First-principles data

| formula | symmetry | case | method | result | lab value |
|---|---|---|---|---|---|
| Ge4SSe2Te | Pm | +3.6% uniaxial strain along [100] | LDA | calculated band gap 0.69 eV | - |
| In2SeS | R3m | - | LDA | lowest optical phonon at the zone centre (negative if imaginary) 42.93 cm⁻¹ | - |
| Sn3NbSe8 | P-6m2 | - | r2SCAN+D3(BJ) | calculated band gap 0.00 eV | - |
| MoWS4 | Pmma | external pressure of 2 GPa | PBE | calculated smallest direct gap 1.395 eV | MoWS4 (alloy, P63/mmc) at ambient pressure: smallest direct gap 1.92 eV (80 K, reflectance) |
| cubic lead titanate | Pm-3m | external pressure of 16 GPa | HSEsol | calculated band gap 2.58 eV | - |
| germanium dioxide (GeO2) | I-4m2 | - | PBE | formation energy -1.56 eV/atom | GeO2 (hexagonal, P3121): formation enthalpy -537.6 kJ/mol |
| In5PBiSb3 | R3m | - | PBEsol | formation energy -0.03 eV/atom | - |
| Co4NbTa | P-6m2 | biaxial ε_∥ = +1%, (0001) plane | PBEsol | calculated band gap 0.00 eV | - |